Computed values

Formula; Symmetry; System; Theory; Bulk modulus [GPa]; lab value
hexagonal ZnS; -; -; Stillinger-Weber (force field); 80; bulk modulus = 76 GPa (single crystal)
B2 NiGa; No. 221; -; DFT (PBEsol); 176; -
Nb4Ru2CN; No. 164; -; PET-MAD-S 1.6 (machine-learned potential); 231; -
L12 Ag3In; -; -; DFT (PBE); 80; -
Ge2Sn; No. 141; -; PET-OMAD-S (machine-learned potential); 53; -
β-AgI; P63mc; -; DFT (PBEsol); 34; bulk modulus = 24 GPa (B4, 295 K)
CsCl-type LiAg; Pm-3m; -; DFT (PBE); 42; -
Mg4Tl3Ag; Im-3m; -; PET-OMAD-S (machine-learned potential); 45; -
L10 PtZn; P4/mmm; at 2.5 GPa; DFT (PBEsol); 217; -
α-Ta; -; -; DFT (PBEsol); 211; bulk modulus = 196 GPa (single crystal, 298 K, ultrasonic pulse superposition)
AlB2-type YB2; No. 191; -; DFT (PBEsol); 173; -
rock-salt NbC; No. 225; -; DFT (PBE); 303; bulk modulus = 296 GPa
SiGe; No. 166; -; DFT (PBEsol); 81; -
Zr; No. 225; -; r2SCAN meta-GGA; 89; Zr (P63/mmc): bulk modulus = 94.9 GPa (298 K)
Hf2CO; R-3m; -; DFT (PBEsol); 225; -
YLuPt2Sb2; No. 115; -; PET-OMAD-S (machine-learned potential); 103; -
AgAl3; No. 123; -; DFT (PBEsol); 93; -
AlB3N4; No. 115; (100) biaxial strain, ε = -2.25%; DFT (PBEsol); 369; -
Al2NP; P-4m2; -; PET-OMAD-S (machine-learned potential); 123; -
Y3PbC; Pm-3m; -; PET-OMAD-S (machine-learned potential); 79; -
RbIn; No. 227; -; DFT (PBEsol); 16; -
A15 Nb3Pb; -; -; DFT (PBEsol); 170; -
YRu2Si2; I4/mmm; -; DFT (PBEsol); 164; -
B1 NaI; -; -; DFT (PBEsol); 17; bulk modulus = 15 GPa (cubic, polycrystal, 293 K)
defect chalcopyrite CdAl2Se4; No. 82; -; PET-OMAD-S (machine-learned potential); 36; bulk modulus = 52.1 GPa (tetragonal, chalcopyrite type, Birch-Murnaghan fit)
wurtzite ZnTe; P63mc; -; DFT (PBEsol); 50; ZnTe (F-43m): bulk modulus = 51 GPa
L12 Pd3Sn; Pm-3m; on the lattice of Pd3Pb; rev-vdW-DF2; 114; -
Ba4SeO3; No. 221; -; DFT (PBEsol); 58; -
InAg2Sb; No. 187; -; DFT (PBEsol); 76; -
InAlAsSb; No. 156; -; PET-OMAD-S (machine-learned potential); 52; -
rock-salt LaTe; -; -; PET-OMAD-S (machine-learned potential); 78; bulk modulus = 60.6 GPa
Cu; Fm-3m; -; MACE-MPA-0 (machine-learned potential); 131; bulk modulus = 140 GPa (cold-drawn)